With GGA-PBE, we obtain for MgTe in P6_3mc a volume of 34.5 Å³ per atom. Calculations on Mg2TeSe in P-4m2 with PET-MAD-S 1.6 (machine-learned potential) yield a volume of 29.9 Å³ per atom. Calculations on Sn2CdMgO6 in Cm with DFT-LDA yield a volume of 12.6 Å³ per atom. With PET-OMat-S (machine-learned potential), we obtain for Sc6InGaN8 in Immm a volume of 11.5 Å³ per atom. Experimentally, CuInSe2 (I-42d) has a volume of 24.30 Å³/atom (293 K, diffraction). With PET-MAD-S 1.6 (machine-learned potential), we obtain for CuInSe2 in P3m1 a volume of 24.5 Å³ per atom. With GGA-PBEsol, we obtain for CdCa3N2I2 in Cmm2 a volume of 27.8 Å³ per atom. Calculations on Sn3Ge4Si3 in Cm with DFT-LDA yield a volume of 24.3 Å³ per atom. Calculations on SnCu6Si in Pmm2 with PET-MAD-S 1.6 (machine-learned potential) yield a volume of 12.9 Å³ per atom. Calculations on Cd2HgS2Se in P3m1 with Stillinger-Weber (force field) yield a volume of 25.8 Å³ per atom. Calculations on Al2GaScY2N6 in C2 with PET-OMat-S (machine-learned potential) yield a volume of 11.5 Å³ per atom. In the lab, YKS2 (R-3m) shows a volume of 25.54 Å³/atom (293 K, diffraction). With PET-OMat-S (machine-learned potential), we obtain for YKS2 in R-3m a volume of 26.2 Å³ per atom. Measurements on NaTaO3 (Pnma) find a volume of 11.74 Å³/atom (diffraction). Calculations on orthorhombic NaTaO3 in Pnma with GGA-PBE yield a volume of 12.1 Å³ per atom. With PET-OMat-S (machine-learned potential), we obtain for NiWTi2Si4 in Pm a volume of 14.3 Å³ per atom. Calculations on SnSiC2 in P3m1 with PET-OMat-S (machine-learned potential) yield a volume of 13.4 Å³ per atom. With SevenNet-l3i5 (machine-learned potential), we obtain for ScInGa2O6 in P-3m1 a volume of 11.6 Å³ per atom. Calculations on ZnMg3O4 in C2/m with MACE-MPA-0 (machine-learned potential) yield a volume of 9.8 Å³ per atom.